## ZnSn (space group C2/m)
r2SCAN results
calculated bandgap energy: 0.00 eV

## Li₄RaSb₂ (space group R3̄m), (0001) plane strained biaxially by -1%
HSEsol results
calculated bandgap energy: 0.89 eV

## ordered In₀.₇₅Ga₀.₂₅Se₀.₂₅S₀.₇₅ (space group Pm), (001) plane strained biaxially by -2%
r2SCAN results
calculated bandgap energy: 1.65 eV

## FrPtF₆ (space group R3̄m), (0001) plane strained biaxially by +2%
r²SCAN-L results
calculated bandgap energy: 0.00 eV

## ordered InSiTe₁.₅S₁.₅ (space group Cm)
DD-RSH-CAM results
calculated bandgap energy: 1.58 eV

## ZnSe (space group R3m), (0001) plane strained biaxially by -1%
HSE06 results
calculated bandgap energy: 2.39 eV
observed: unstrained ZnSe (zincblende, F-43m): band gap 2.82 eV (direct)

## ScBi2InO6 (space group R3)
LDA results
calculated bandgap energy: 2.87 eV

## kesterite AgCuZnSnSe₄
r²SCANh results
calculated bandgap energy: 0.67 eV
observed: AgCuZnSnSe4 (alloy, I-4): band gap 1.12 eV (film)

## Rb₂BaPtO₄ (space group I4̄m2)
HSE03 results
remark: doubtful
calculated bandgap energy: 0.22 eV

## Cs₄AuHCl₂ (space group P2/m), ε_[010] = +1%, uniaxial
optB86b-vdW results
calculated bandgap energy: 2.28 eV

## ordered MgS₀.₅Te₀.₅ (space group I4̄2d)
GW (G0W0@PBEsol) results
calculated bandgap energy: 3.74 eV

## LiLaTe₂ (space group R3̄m)
HSE06 results
calculated bandgap energy: 1.61 eV

## ordered TiPtNiIn₀.₅Al₀.₅ (space group P4̄m2)
HSE06 results
calculated bandgap energy: 0.00 eV

## MoRu (space group Pm-3m), on the lattice of VRu
LDA results
calculated bandgap energy: 0.00 eV
observed: unstrained Mo0.5Ru0.5 (alloy): band gap 0 eV (a metal, no gap)

## NaZn₂GaO₄ (space group I4̄2m), (110) plane strained biaxially by -1%
HSE06 results
calculated bandgap energy: 3.36 eV

## Ti₂NbGa (space group Fm3̄m)
WC+SOC results
calculated bandgap energy: 0.00 eV

## Ca₂La₄Sn₂AsN (space group I4/mmm)
HISS results
calculated bandgap energy: 0.00 eV

## Nb₂W₃Mo₄ (space group P3̄m1), (0001) biaxial strain, ε∥ = +1%, ε⊥ = 0
HSE06 results
calculated bandgap energy: 0.00 eV

## HfS₂ (space group P6₃mc)
rVV10 results
calculated bandgap energy: 1.05 eV
observed: HfS2 (C6): band gap 1.96 eV (indirect)

## TlCl2Br (space group Cm), at 1.5 GPa
B1WC results
calculated bandgap energy: 2.92 eV

## CdSn₂I₆ (space group C2/m), ε_[100] = +0.5%, uniaxial
r²SCAN+rVV10 results
calculated bandgap energy: 1.80 eV

## Nb₂W₂CN (space group I4̄m2)
PBEsol results
calculated bandgap energy: 0.00 eV

## PtPd (space group P6̄m2)
SOGGA results
calculated bandgap energy: 0.00 eV

## LaTaNbIr₂ (space group F222)
HSE06 results
calculated bandgap energy: 0.00 eV